Tl2CaPbBr6 [Fm-3m] by B3LYP => average volume per atom 41.0 Å³ per atom
C12H12CrO6 [R3], at 1.5 GPa by r²SCAN+D3(BJ) => average volume per atom 8.9 Å³ per atom [experiment: C12H12CrO6 (R3) at ambient pressure: volume = 10.30 Å³/atom (293 K, diffraction)]
ScHf2NbO8 [I-4m2] by DFT (PBEsol) => average volume per atom 12.8 Å³ per atom
Ca2Co3Cd [R-3m], ferromagnetic alignment by DFT (PBEsol) => average volume per atom 16.9 Å³ per atom
AuCuZn2 [Pmmn], -0.8% biaxial strain in the (001) plane by HSEsol => average volume per atom 13.9 Å³ per atom [experiment: unstrained AuCuZn2 (Fm-3m): volume = 14.26 Å³/atom (diffraction)]
P4SO6 [P21/c], at 1 GPa by r²SCAN+D3(BJ) => average volume per atom 15.0 Å³ per atom
BaRu2AsP [I4mm] by r²SCAN-L => average volume per atom 20.8 Å³ per atom
In5P2As2Sb [C2] by DFT (PBEsol) => average volume per atom 28.2 Å³ per atom
Ta4CrW3N4 [I4mm], (001) biaxial strain, ε = +3% by DFT (PBEsol) => average volume per atom 12.4 Å³ per atom
Sc8Te3Se9 [C2], (010) biaxial strain, ε = +1.5% by DFT (PBEsol) => average volume per atom 24.9 Å³ per atom
Pt2ZnGa2 [P-3m1] by PET-OMat-S (machine-learned potential) => average volume per atom 16.8 Å³ per atom
AlRh [C2/m] by DFT (PBEsol) => average volume per atom 14.7 Å³ per atom
Co3Si [Cmcm] by HSE06 hybrid DFT (remark: doubtful: it relaxed to a cell whose proportions differ from the given one's by over 8%) => average volume per atom 11.6 Å³ per atom
PtPd3P [C2/m], (001) biaxial strain, ε = +1% by r2SCAN meta-GGA => average volume per atom 15.3 Å³ per atom
CdHg3Zn4Te8 [P3m1] by SevenNet-0 (machine-learned potential) => average volume per atom 32.9 Å³ per atom
HfAuGa [P-62m] by AM05 => average volume per atom 17.6 Å³ per atom